Computed values

Within DFT (LDA), monoclinic Fe2Pt2PdNi (Cm) is found to have a volume per atom of 12.8 Å³ per atom.
rhombohedral Ge2BiSbSe5 (R3m) was studied in rev-vdW-DF2, where its volume per atom equals 26.3 Å³ per atom.
Within PBE+D3(BJ), gray selenium (Se) is found to have a volume per atom of 24.4 Å³ per atom. Measurements on it find a volume of 27.10 Å³/atom (diffraction).
rhombohedral aluminium carbide (+3% biaxial strain in the (0001) plane) was studied in PET-MAD-S 1.6+D3(BJ) (machine-learned potential), where its volume per atom equals 12.0 Å³ per atom. Experimentally, unstrained Al4C3 (R-3m) has a volume of 11.42 Å³/atom (diffraction).
rhombohedral Ag2FeO2 (R-3m) was studied in PET-OMat-S (machine-learned potential) (remark: doubtful: it relaxed to a cell whose proportions differ from the given one's by over 8%), where its volume per atom equals 12.3 Å³ per atom.
Within DFT-PBE, tetragonal TaCo2 (I4/mmm) (at 9 GPa) is found to have a volume per atom of 12.8 Å³ per atom. Experimentally, TaCo2 (Fd-3m) at ambient pressure has a volume of 12.59 Å³/atom (diffraction).
Within PET-OMat-S (machine-learned potential), orthorhombic Hf3ZrO8 (Amm2) is found to have a volume per atom of 11.3 Å³ per atom.
tetragonal FeCo2NiAl8 (P4/mmm) (at 4 GPa) was studied in DFT-PBEsol, where its volume per atom equals 14.4 Å³ per atom.
hexagonal InGaSe2 (P63mc) was studied in vdW-DF-cx, where its volume per atom equals 26.8 Å³ per atom.
Within DFT-PBE, Li2CuW2O8 (P-1) is found to have a volume per atom of 11.3 Å³ per atom. Experimentally, it has a volume of 10.64 Å³/atom (diffraction).
Within DFT-PBE, orthorhombic MoCoB (Pnma) is found to have a volume per atom of 10.2 Å³ per atom. Measurements on MoCoB (Pnma) find a volume of 10.26 Å³/atom (diffraction).
tetragonal zinc gallium sulfide (P-42m) was studied in PET-OMAD-S+D3(BJ) (machine-learned potential), where its volume per atom equals 19.5 Å³ per atom.
Within PET-OMat-S (machine-learned potential), trigonal Nb2CN (P-3m1) (+2% biaxial strain in the (0001) plane) is found to have a volume per atom of 11.4 Å³ per atom.
tetragonal Sr2RuNbO6 (P4/mmm) (+1% uniaxial strain along [001]) was studied in SevenNet-0 (machine-learned potential), where its volume per atom equals 13.2 Å³ per atom.
tetragonal nickel monosulfide (P4/nmm) was studied in DFT (LDA), where its volume per atom equals 15.0 Å³ per atom. Experimentally, NiS (R3m) has a volume of 13.96 Å³/atom (diffraction).
fluorite MgF2 (Fm-3m) was studied in DFT-PBE, where its volume per atom equals 10.3 Å³ per atom. Measurements on MgF2 (P42/mnm) find a volume of 10.73 Å³/atom (diffraction).
hexagonal ZrWS4 (P-6m2) (-1% biaxial strain in the (0001) plane) was studied in GFN1-xTB (tight binding) (remark: doubtful: it relaxed to a cell whose proportions differ from the given one's by over 8%), where its volume per atom equals 18.8 Å³ per atom.
Within DFT-PBEsol, Sn4SiGe3 (Cm) (+1.5% biaxial strain in the (001) plane) is found to have a volume per atom of 28.6 Å³ per atom.
orthorhombic ScB3N4 (Pmm2) was studied in PBE+D3(BJ), where its volume per atom equals 10.0 Å³ per atom.
tetragonal nickel(II) selenide (P4/nmm) was studied in rev-vdW-DF2, where its volume per atom equals 17.2 Å³ per atom. In the lab, NiSe (P63/mmc) shows a volume of 15.51 Å³/atom (diffraction).
Within DFT-PBEsol, In4GaP3Sb2 (R3m) is found to have a volume per atom of 27.8 Å³ per atom.
monoclinic SnGe3Si2N8 (Pm) (-0.75% uniaxial strain along [100]) was studied in DFT-PBE, where its volume per atom equals 12.5 Å³ per atom.
Within DFT (LDA), trigonal InAlN2 (P3m1) is found to have a volume per atom of 12.5 Å³ per atom.
Within DFT-PBE, orthorhombic Ba2ZrTiO6 (Pmm2) (at 12 GPa) is found to have a volume per atom of 13.2 Å³ per atom.